First-principles data

## cubic Ba1 Nb1 O6 Sr1 Zr1 (F-43m, #216)
LDA results
remark: doubtful: it includes the strain energy of another functional's geometry
formation energy from the elements: -3.42 eV per atom

## ZrTi2Ta2N5 (R3m)
PET-MAD-S 1.6 (machine-learned potential) results
formation energy from the elements: -1.58 eV per atom

## PbPdHfO4 (I4mm)
rVV10 results
formation energy from the elements: -1.69 eV per atom

## ScTiCo4 (F-43m)
r²SCAN results
remark: doubtful: it includes the strain energy of another functional's geometry
formation energy from the elements: -0.14 eV per atom

## monoclinic Cd1 O7 Zn6 (C2/m, #12)
GGA-PBE results
formation energy from the elements: -1.21 eV per atom

## TiIrGe2 (Pmn21)
GGA-PBE results
formation energy from the elements: -0.39 eV per atom

## cubic Pt2 Sr1 (Fd-3m, #227)
PET-OMat-S (machine-learned potential) results
formation energy from the elements: -0.87 eV per atom

## hexagonal Hf1 Mo2 N3 (P-6m2, #187)
SCAN results
remark: doubtful: it includes the strain energy of another functional's geometry
formation energy from the elements: -0.79 eV per atom

## tetragonal Na4 O4 Pt1 (I4/m, #87)
GGA-PBE results
formation energy from the elements: -1.18 eV per atom

## monoclinic B2 N5 Sc3 (C2/m, #12)
GGA-PBE results
formation energy from the elements: -0.69 eV per atom

## Cs4BiTaH12 (P-3m1)
GGA-PBEsol results
formation energy from the elements: 0.13 eV per atom

## orthorhombic Al2 Ta1 Ti1 (Amm2, #38)
GGA-PBEsol results
formation energy from the elements: -0.32 eV per atom

## rhombohedral Li2 Nb1 O6 Ta1 (R3, #146)
SevenNet-l3i5 (machine-learned potential) results
formation energy from the elements: -2.59 eV per atom

## orthorhombic F12 Hf1 K2 W1 (Cmmm, #65)
PET-MAD-S 1.6 (machine-learned potential) results
formation energy from the elements: -3.32 eV per atom

## hexagonal Br1 Ni2 P1 (P-6m2, #187)
GGA-PBEsol results
formation energy from the elements: -0.24 eV per atom

## orthorhombic Al2 Co1 Ni2 Ti1 (Amm2, #38)
GGA-PBE results
formation energy from the elements: -0.47 eV per atom

## tetragonal Ca1 O6 Sr1 Ti2 (P4mm, #99)
GGA-PBEsol results
formation energy from the elements: -3.25 eV per atom

## trigonal Cd1 Pb1 S1 Te1 (P3m1, #156)
PET-MAD-S 1.6 (machine-learned potential) results
formation energy from the elements: -0.49 eV per atom

## rhombohedral CuAlO2 (copper aluminum oxide) (R3m, #160)
SevenNet-l3i5 (machine-learned potential) results
formation energy from the elements: -1.62 eV per atom

## rhombohedral Bi1 Cu1 Se2 (R3m, #160)
SCAN results
remark: doubtful: it includes the strain energy of another functional's geometry
formation energy from the elements: -0.06 eV per atom
experiment: Bi1 Cu1 Se2 (phase not stated): formation enthalpy = -105.9 kJ/mol (298 K, EMF)

## Ta2PtNiSi2 (P21/m)
MACE-MPA-0 (machine-learned potential) results
formation energy from the elements: -0.72 eV per atom

## tetragonal C1 Ge3 Si2 (I-4m2, #119)
SevenNet-l3i5 (machine-learned potential) results
formation energy from the elements: 0.37 eV per atom

## trigonal B5 In1 N5 Sb1 (P3m1, #156)
rVV10 results
formation energy from the elements: -0.11 eV per atom

## cubic ordered In0.75Ga0.25Sb (P-43m, #215)
GGA-PBE results
formation energy from the elements: -0.12 eV per atom

## tetragonal Ag1 In1 Si1 (I4mm, #107)
rev-vdW-DF2 results
formation energy from the elements: 0.30 eV per atom

## trigonal B1 C2 Ta1 (P3m1, #156)
PET-OMat-S (machine-learned potential) results
formation energy from the elements: 0.57 eV per atom

## hexagonal Au1 Ga3 (P63/mmc, #194)
SevenNet-l3i5 (machine-learned potential) results
remark: doubtful: it includes the strain energy of another functional's geometry
formation energy from the elements: -0.01 eV per atom

## tetragonal Pd1 Ru1 (P4/mmm, #123)
GGA-PBE results
formation energy from the elements: 0.27 eV per atom

## Re2S3Se, sheet
r²SCAN+rVV10 results
remark: doubtful: it includes the strain energy of another functional's geometry
formation energy from the elements: -0.36 eV per atom

## HfO2 (P42/nmc)
GGA-PBE results
formation energy from the elements: -3.41 eV per atom
experiment: HfO2 (P21/c): formation enthalpy = -3.955 eV/atom (298 K, Barin thermochemical tables)

## Al2In2NAs2Sb (Pmm2)
PET-OMAD-S (machine-learned potential) results
formation energy from the elements: -0.15 eV per atom

## rhombohedral BiFeO3 (R3c)
vdW-DF-C09 results
formation energy from the elements: -1.46 eV per atom